DFT results

Q: What does DFT-LDA give for a neutral F-site vacancy (V$_\text{F}$) in scheelite-type CaZnF$_4$ (24-atom cell)?
A: The calculated width of the largest electronic gap close to E$_F$ is 3.453 eV and the calculated E$_{LUMO}$ − E$_{HOMO}$ is 0.000 eV.

Task: estimate the DFT (PBEsol) result for BaAg$_2$SnSe$_4$(010) surface (I222) (11.6 Å film) (remark: doubtful: it includes the strain energy of another functional's geometry).
Answer: γ$_{surf}$ 0.25 J m-2

Q: What does DFT (PBEsol) give for a neutral Si self-interstitial (Si$_\text{i}$) in Ge$_2$SiC (P3m1) (36-atom cell)?
A: The electronic DOS in a window of about ±0.4 eV centered on the Fermi energy is 0.218 states/eV per atom.

Task: estimate the DFT (PBEsol) result for the (0001) surface of LiFe6Ge4 (R-3m) (12.7 Å film).
Answer: net spin moment 0.92 Bohr magnetons per atom

Q: What does DFT (PBE) give for a neutral Sc-site vacancy (V$_\text{Sc}$) in ordered Sc$_{0.5}$Al$_{0.5}$N (R$\bar{3}$m) (under +2% of biaxial strain in the (0001) plane ({111} on the underlying cubic axes), 32-atom cell, from the pure elements) (remark: doubtful: it includes the strain energy of another functional's geometry)?
A: The ΔE$_f$ is 8.74 eV.

Q: What does PBE+D3 give for an atomically thin sheet of tin(II) oxide (SnO)?
A: The electron affinity χ is 2.30 eV.

Task: estimate the DFT (PBEsol) result for HfSi$_2$O$_6$ (C2).
Answer: mean atomic volume 15.5 Å^3/atom

Q: What does HSEsol give for the (001) surface of ZrTiO4 (P2/c) (10.3 Å film)?
A: The calculated smallest direct gap is 3.850 eV.
When bulk ZrTiO4 (alloy, Pbcn) is measured, the band gap is 3.65 eV (diffuse reflectance at room temperature).

Q: What does DFT (PBEsol) give for ordered Ge$_{0.25}$Si$_{0.75}$(11$\bar{2}$0) surface (R3m) (3.9 Å film, hydrogen-capped)?
A: The ionization potential (IP) is 5.02 eV.

Task: estimate the PBE0@PBE result for a sheet of Ga2TeSe (P-3m1) (1 layer).
Answer: calculated E$_g$ 2.65 eV
Experiment gives GaTe0.5Se0.5 (alloy, monoclinic, C2/m) a band gap of 1.8 eV (nanostructure, photoluminescence).

Q: What does PET-MAD-S 1.6+D3(BJ) (machine-learned potential) give for BiSbSTe$_2$ (R3m)?
A: The B$_0$ is 33 GPa.

Task: estimate the DFT (PBEsol) result for RuNi$_3$ (Pmmn).
Answer: formation energy per atom 0.12 eV atom⁻¹

Q: What does PET-OMat-S (machine-learned potential) give for Si substituting for Ga in fluorite-type PtGa2 (Fm-3m) (1 in 16)?
A: The energy of substitution is 0.11 eV.

Q: What does revPBE give for RhPt(110) surface (P4/mmm) (7.7 Å film) (remark: doubtful: it includes the strain energy of another functional's geometry)?
A: The γ$_{surf}$ is 1.83 J m-2.

Q: What does DFT (PBE) give for wurtzite magnesium monoxide(10$\bar{1}$0) surface (5.7 Å film)?
A: The ionization potential (IP) is 5.37 eV.
Experiment gives MgO (Fm-3m) an ionisation energy of 9.1 eV (UPS).

Task: estimate the PET-OMAD-S (machine-learned potential) result for the (110) surface of Ta2W2Mo3 (C2/m) (8.7 Å film).
Answer: γ$_{surf}$ 3.38 J m-2

Task: estimate the DFT (r2SCAN) result for a neutral B interstitial in Rh (Fm-3m) (27-atom cell).
Answer: electronic DOS in a window of about ±0.4 eV centered on the Fermi energy 1.312 states/eV per atom

Task: estimate the DFT (PBEsol) result for a film, in (11$\bar{2}$0) orientation, of HgIn (about 7 Å thick, with Pb for the outermost Hg) (remark: doubtful).
Answer: electronic DOS in a window of about ±0.2 eV centered on the Fermi energy 0.426 states/eV per atom

Task: estimate the DFT (r2SCAN) result for a film, in (001) orientation, of SnBi (about 10 Å thick, with Al for the outermost Sn).
Answer: electron work function 4.26 eV

Q: What does HSE06@PBE give for beta-InSe (P63/mmc)?
A: The calculated smallest direct gap is 0.990 eV.
Experimentally, InSe (P63/mmc) has a band gap of 1.34 eV (as the energy of the lowest free exciton, at 17 K, by optical absorption, on a single crystal).

Q: What does PBE+D3(BJ) give for a neutral Se-site vacancy (V$_\text{Se}$) (site 1 of 3) in ordered MoS$_{0.5}$Se$_{1.5}$ (P3m1) (24-atom cell)?
A: The calculated width of the largest electronic gap close to E$_F$ is 0.259 eV and the calculated E$_{LUMO}$ − E$_{HOMO}$ is 0.259 eV.

Q: What does DFT (PBEsol) give for a neutral Zr-site vacancy (V$_\text{Zr}$) in ordered Hf$_{0.5}$Zr$_{0.5}$N (P4/nmm) (32-atom cell)?
A: The electronic DOS in a window of about ±0.4 eV centered on the Fermi energy is 0.262 states/eV per atom.

Task: estimate the TPSS result for Cu substituting for Ni (site 1 of 3) in Fe3PdPt3Ni5 (Pmmm) (20% Cu).
Answer: electronic DOS in a window of about ±0.4 eV centered on the Fermi energy 0.871 states/eV per atom, spin polarisation near the Fermi level -51.18 %, total spin magnetic moment of the cell 13.04 μB and maximum local spin moment 3.084 μB

Task: estimate the DFT (r2SCAN) result for BaSnS$_2$(010) surface (P2$_1$/c) (18.7 Å film).
Answer: ⟨d$_{NN}$⟩ 2.698 Å, extent of the slab's atomic coordinates along the surface normal 15.38 Å and shortest nearest-neighbor distance 2.514 Å